Compound  Symmetry  System  Functional  Volume per atom [Å³/atom]  expt.
wurtzite-derived cadmium germanium nitride  -  -  r²SCAN+rVV10  13  -
orthorhombic Nb2TaMg  Cmme  -  r2SCAN  19  -
Ba3HgFe4(SO4)8  P-3  -  r²SCAN+U  13  -
cubic YbSr3Cl8  Pm-3m  spin polarisation off  HSE06+D3  27  -
monoclinic lutetium tritelluride  P2_1/m  -  r²SCAN+D4  34  -
Sc2Hg4Zn  P4/mmm  -  PBEsol  21  -
WGa31Sn8Sb16Te8  Cm  -  r²SCAN+rVV10  29  -
RuOsS4  P21/c  -  r²SCAN+rVV10  15  -
Cr8PaTiSn7As7O48  P1  -  r²SCAN+U  11  -
orthorhombic Ba2Li2AsP  Pmmn  -  HSE06  26  -
NaPt3In5Ga  P-3m1  -  r²SCAN+rVV10  23  -
TaPt3  Pmmn  -  r2SCAN  16  TaPt3 (P21/m): volume = 15.35 Å³/atom (diffraction)
triclinic Mo4KSe2S6  P-1  -  r2SCAN  23  -
Ni6GeB2  Immm  -  r2SCAN  10  -
monoclinic Ni3Ca2O8  C2/m  -  r²SCAN+U  11  -
tetragonal Al2CdTe4  I-42m  -  r2SCAN  33  -
ε-molybdenum trioxide  -  -  r²SCAN+U  13  MoO3 (Pnma): volume = 12.68 Å³/atom (293 K, diffraction)
Fe2AlB2  P4/mbm  -  r2SCAN  9  Fe2AlB2 (Cmmm): volume = 9.28 Å³/atom (diffraction)
orthorhombic lithium metathioborate  Pna2_1  -  r2SCAN  15  -
trigonal Sn2Cu6Ni  P3m1  -  r2SCAN  13  -
cubic SnRuCoMn  F-43m  -  r2SCAN  14  -
orthorhombic Cu9Ni2La3  Immm  -  r2SCAN  16  -
Ni2Pd4AlSi5  Pmc21  -  r2SCAN  14  -
monoclinic CuBa10B5N12  C2/m  -  r2SCAN  20  -